{"formula": "AsNbO4", "sg": "Cmmm, no. 65", "xc": "SevenNet-0 (machine-learned potential)", "bulk elastic modulus [GPa]": 129}
{"formula": "ZrTiO4", "sg": "I-4m2", "case": "+3% uniaxial strain along [001], other dimensions held", "xc": "HSEsol", "computed smallest direct gap [eV]": 3.825, "experimental value": "unstrained ZrTiO4 (alloy, Pbcn): band gap 3.65 eV (diffuse reflectance at room temperature)"}
{"formula": "ordered Ge0.5Sn0.5O2", "sg": "C2, no. 5", "xc": "GW (G₀W₀@PBE)", "computed smallest direct gap [eV]": 4.538}
{"formula": "tetragonal rutile vanadium dioxide", "case": "+2.4% uniaxial deformation along [001]", "xc": "DFT (PBEsol)", "computed band gap E_g [eV]": 0.00, "experimental value": "unstrained VO2 (monoclinic M1, P21/c): band gap 0.6 eV"}
{"formula": "InPt", "sg": "Pm-3m", "xc": "PET-OMat-S (machine-learned potential)", "bulk elastic modulus [GPa]": 132}
{"formula": "ordered ZnS0.2Se0.8", "sg": "I-4m2, no. 119", "xc": "Stillinger-Weber (force field)", "volume [Å³ per atom]": 22.2}
{"formula": "TiSiC2", "sg": "P3m1, no. 156", "xc": "DFT (PBE)", "m_h* (harmonic average over directions) [m_e]": 0.402}
{"formula": "MgCd4ZnTe6 (magnesium cadmium zinc telluride)", "sg": "Cm, no. 8", "case": "biaxially strained by +1% in the (001) plane", "xc": "HSE06@PBE", "computed band gap E_g [eV]": 1.58}
{"formula": "WHf2SiO8", "sg": "Pm, no. 6", "case": "at 1.5 gigapascals", "xc": "DFT (PBEsol)", "electronic DOS in a window of about ±0.4 eV centered on the Fermi energy [states/eV per atom]": 0.235}
{"formula": "PbSnSSe", "sg": "Amm2", "case": "+1.6% uniaxial strain along [100], other dimensions held", "xc": "r²SCAN+rVV10", "m_h* (harmonic average over directions) [m_e]": 0.173}
{"formula": "TaNbS5 (tantalum niobium sulfide)", "sg": "P1, no. 1", "xc": "MACE-MPA-0+D3(BJ) (machine-learned potential)", "formation energy per atom [eV per atom]": -0.76}
{"formula": "Sr2NiTeO6", "sg": "I4/m, no. 87", "xc": "MS2", "remark": "not the ground state", "magnetic moment [μ_B/atom]": 0.20}
{"formula": "Ni6SbS2", "sg": "I4mm, no. 107", "xc": "DFT (PBEsol)", "volume [Å³ per atom]": 12.9}
{"formula": "Sr3CuFe2O6 (strontium copper iron oxide)", "sg": "P4/mmm, no. 123", "case": "biaxially strained by -0.8% in the (001) plane", "xc": "PET-OMat-S (machine-learned potential)", "volume [Å³ per atom]": 13.9}
{"formula": "Pd5CoSi2Ge", "sg": "Amm2, no. 38", "case": "-3% uniaxial deformation along [100]", "xc": "DFT (PBEsol)", "electronic DOS in a window of about ±0.2 eV centered on the Fermi energy [states/eV per atom]": 0.458, "strain-induced change in total energy [meV atom⁻¹]": 2.447, "uniaxial stress (+ tensile, − compressive) [GPa]": -1.679}
{"formula": "Hf2ZrNbO8 (hafnium zirconium niobium oxide)", "sg": "Pmm2, no. 25", "xc": "DFT (PBE)", "volume [Å³ per atom]": 11.2}
{"formula": "wurtzite cadmium sulfide", "sg": "P6_3mc, no. 186", "xc": "MACE-MPA-0 (machine-learned potential)", "remark": "without LO-TO splitting", "highest optical phonon frequency at Γ [cm⁻¹]": 274, "experimental value": "CdS (F-43m): highest zone-centre phonon 246 cm⁻¹ (film, 4.1 nm, 100 K, in situ resonant Raman)"}
{"formula": "Co-Fe compound CoFe", "sg": "R-3m, no. 166", "case": "initialized in the CuPt-type phase", "xc": "DFT (PBEsol)", "remark": "doubtful: it includes the strain energy of another functional's geometry", "energy per atom referenced to the R-3m structure [meV atom⁻¹]": -8.31}
{"formula": "TiNiSi4 (titanium nickel silicide)", "sg": "Amm2, no. 38", "xc": "rSCAN", "electronic DOS in a window of about ±0.2 eV centered on the Fermi energy [states/eV per atom]": 0.510}
{"formula": "ordered Ga0.5Sc0.5N", "sg": "P3m1, no. 156", "xc": "DFT (PBEsol)", "m_h* (harmonic average over directions) [m_e]": 0.651}
{"formula": "CuGaSSe", "sg": "P3m1, no. 156", "case": "biaxially strained by -0.5% in the (11-20) plane", "xc": "PET-OMat-S (machine-learned potential)", "volume [Å³ per atom]": 21.2}
{"formula": "rocksalt titanium nitride", "xc": "DFT (PBEsol)", "volume [Å³ per atom]": 9.3, "experimental value": "volume 9.49 Å³/atom (diffraction)"}
{"formula": "Fe-Pt-Ni compound FePtNi6", "sg": "P4/mmm, no. 123", "case": "biaxially strained by -1% in the (110) plane", "xc": "DFT (PBEsol)", "perpendicular strain ε_⊥ along the (110) normal [%]": 0.770}
{"formula": "ordered Al0.25In0.75Bi", "sg": "P-43m, no. 215", "xc": "DFT (PBEsol)", "volume [Å³ per atom]": 37.4}
{"formula": "ordered BaZr0.5Ti0.5O3", "sg": "Fm-3m, no. 225", "case": "ε_biax = +1.5% in the (001) plane, all other strains zero", "xc": "DFT (PBEsol)", "electron effective mass [m_e]": 0.62}
{"formula": "hexagonal pentatantalum trisilicide", "case": "biaxially strained by -1% in the (0001) plane", "xc": "PET-OMAD-S (machine-learned potential)", "volume [Å³ per atom]": 15.5, "experimental value": "unstrained Ta5Si3 (I4/mcm): volume 15.76 Å³/atom (diffraction)"}
{"formula": "ordered Cd0.5Zn2.5As2", "sg": "P-42m, no. 111", "xc": "DFT (LDA)", "volume [Å³ per atom]": 20.4}
{"formula": "Fe5Mn3", "sg": "Cmmm", "xc": "DFT (PBE)", "remark": "doubtful", "volume [Å³ per atom]": 11.4}
{"formula": "orthorhombic TiNiSi", "sg": "Pnma, no. 62", "case": "biaxially strained by +2% in the (001) plane", "xc": "DFT (PBEsol)", "unit-cell edge length a [Å]": 6.213, "b-axis length [Å]": 3.699, "unit-cell edge length c [Å]": 6.859, "D_calc [g/cc]": 5.674, "average distance from each atom to its closest neighbor [Å]": 2.395, "d_min(Ni–first shell) [Å]": 2.297, "experimental value": "TiNiSi (Pnma): a = 6.139 Å (powder, Guinier X-ray diffraction, on the paper's own axes)"}
{"formula": "WS2 (tungsten disulfide)", "sg": "P6_3/mmc, no. 194", "case": "biaxially strained by +1.2% in the (0001) plane", "xc": "PBE+D3(BJ)", "computed smallest direct gap [eV]": 1.676, "experimental value": "unstrained WS2 (P63/mmc): smallest direct gap 1.97 eV (spectroscopic ellipsometry)"}
{"formula": "Ge6SeTe5", "sg": "Cm, no. 8", "case": "biaxially strained by -2% in the (001) plane", "xc": "DFT (LDA)", "computed band gap E_g [eV]": 0.29}
{"formula": "YAl3O6", "sg": "C2/m", "xc": "SevenNet-l3i5 (machine-learned potential)", "softest optical mode frequency at q = 0 (negative if unstable) [cm⁻¹]": 124.0}